TlVAsI6 in P312
functional: r2SCAN+U+rVV10
volume: 39 Å³ per atom

Na2InNpS4 in P2/m
functional: r²SCAN
volume: 23 Å³ per atom

Mg3Ga12Al in P4/mmm
functional: r²SCAN
volume: 18 Å³ per atom

V3WIr6 in P2_1/m
functional: r²SCAN
volume: 14 Å³ per atom

Ca2ScWO6 in C2/m
functional: r2SCAN+U
volume: 12 Å³ per atom

Na3Ca3AlSb4 in P63mc
functional: r2SCAN+rVV10
volume: 30 Å³ per atom
experiment: volume 30.01 Å³/atom (200 K, diffraction)

Sm2CF2 in P-3m1
functional: r²SCAN
volume: 16 Å³ per atom

LaPdCuIn in R3m
functional: r²SCAN
volume: 22 Å³ per atom

Pu2Cl3F2 in C2/m
functional: r²SCAN
volume: 23 Å³ per atom

CoSn in Pnma
functional: r²SCAN
volume: 17 Å³ per atom

Sc3Cu2In4 in C2/m
functional: r²SCAN
volume: 20 Å³ per atom

HP-LaPdSn
functional: r²SCAN
volume: 24 Å³ per atom

Cu2GeTe4 in I-42m
functional: r2SCAN+rVV10
volume: 27 Å³ per atom

Y3Mn2Ni7 in R-3m
functional: r²SCAN
volume: 15 Å³ per atom

LaVN2 in C2
functional: r²SCAN
volume: 15 Å³ per atom

CsSbO3 in R-3
functional: r2SCAN+rVV10
volume: 19 Å³ per atom